Crystal	Space group	System	Method	Remark	Result	measured
wurtzite GaAs	P63mc	-	GGA-PBE	-	electron band mass 0.03 m_0	GaAs (phase not stated): electron mass 0.066 m_e (smallest effective mass)
tetragonal Ca2ZrSnO6	P4/mmm, tetragonal	-	DFT-LDA	without LO-TO splitting	top zone-centre optical mode 873 cm-1	-
orthorhombic LaLuAl2O6	Pmma, orthorhombic	under biaxial strain of -3.6% in the (010) plane	GGA-PBE	-	average in-plane normal stress (+ tensile, − compressive) -17.46 GPa	-
monoclinic ordered HgS0.25Se0.25Te0.5	Cm, monoclinic	-	PET-MAD-S 1.6 (machine-learned potential)	-	bulk modulus B0 43 GPa	-
tetragonal ordered Rb0.6Na0.4Br	I4/mmm, tetragonal	under biaxial strain of +3% in the (001) plane	PET-MAD-S 1.6+D3(BJ) (machine-learned potential)	-	volume 36.8 Å^3/atom	-
tetragonal Pb3SnTi2O9	P4/mmm, tetragonal	-	AM05	-	electron band mass 0.71 m_0	-
NiCl2	R-3m	on the lattice of NiBr2	DFT-LDA	-	maximum atom-resolved spin moment 1.380 Bohr magnetons	unstrained NiCl2 (R-3m): ordered moment 2.11 μB (for Ni)
cubic IrSn2	Fm-3m, cubic	-	rSCAN	-	N(E) within ~0.2 eV of EF 0.396 states/eV per atom; mean magnitude of the group velocity on the Fermi surface 8.177 10⁵ m/s	-
rhombohedral AuInO2	R-3m, rhombohedral	uniaxial strain ε = -3% along [11-20]	r²SCAN	-	lattice parameter a 3.324 Å; cell parameter along the c axis 18.70 Å; mass density 9.769 g/cm³; average nearest-neighbor distance 2.083 Å; smallest first-neighbour distance of indium 2.167 Å; largest In–ligand distance in the first coordination shell 2.197 Å	-
EuH2	Fm-3m	-	r²SCAN	-	softest optical mode frequency at q = 0 (negative if unstable) 734.5 cm-1	-
cubic K2LiSbI6	Fm-3m, cubic	-	GGA-PBEsol	-	volume 40.1 Å^3/atom	-
monoclinic ordered Hf0.5Zr0.5O2	Pc, monoclinic	3 GPa	HSEsol	-	theoretical smallest direct gap 5.372 eV	-
monoclinic ordered Hf0.5Ti0.5WSi2	Pm, monoclinic	-	LAK	-	N(E) within ~0.2 eV of EF 0.529 states/eV per atom	-
orthorhombic ScBN2	Pmn2_1, orthorhombic	-	MACE-MPA-0+D3(BJ) (machine-learned potential)	-	softest optical mode frequency at q = 0 (negative if unstable) -247.0 cm-1	-
trigonal TaPtS2Se2	P-3m1, trigonal	in the VPtS2Se2 lattice	revPBE	-	N(E) within ~0.2 eV of EF 0.347 states/eV per atom	-
tetragonal Hf3Ge2	P4/mbm, tetragonal	uniaxial strain ε = +3.6% along [110]	PET-MAD-S 1.6 (machine-learned potential)	-	volume 18.9 Å^3/atom	-
AsSbSTe2	-	2D form	GGA-PBEsol	-	lattice parameter a 3.998 Å; average nearest-neighbor distance 2.783 Å; z_max − z_min of the atomic positions 6.877 Å; smallest first-neighbour distance of sulfur 2.671 Å; largest S–ligand distance in the first coordination shell 2.671 Å	-
vacancy-ordered double perovskite Rb2TiCl6	Fm-3m	-	r²SCAN	-	theoretical smallest direct gap 2.590 eV	-
tetragonal WSiO4	I4_1md, tetragonal	-	GGA-PBEsol	-	mass density 8.131 g/cm³; average nearest-neighbor distance 1.792 Å; lattice parameter a 6.117 Å; cell parameter along the c axis 6.025 Å; mean bond length between the W site and its 6 nearest neighbours 2.013 Å	-
orthorhombic TaW2ReSe8	Pmm2, orthorhombic	uniaxial strain ε = +1.6% along [001]	PBE+D3(BJ)	-	net spin moment 0.00 μ_B/atom	-
monoclinic Ru2Ni2Cu	C2/m, monoclinic	-2.4% biaxial strain parallel to (100), zero out-of-plane strain	GGA-PBEsol	-	N(E) within ~0.2 eV of EF 1.063 states/eV per atom; E(ε) − E(0) 27.76 meV per atom; average in-plane normal stress (+ tensile, − compressive) -16.61 GPa	-
Ge3Si3N8	R3	-	PBE+D3	doubtful	hole effective mass mh* harmonically averaged over directions 1.492 m_0	-
LiFeS2	P-3m1	-	GGA-PBEsol	-	net spin moment 0.24 μ_B/atom	-
tetragonal CaCdHg6S8	P-42m, tetragonal	4 GPa	GGA-PBE	-	volume 25.6 Å^3/atom	-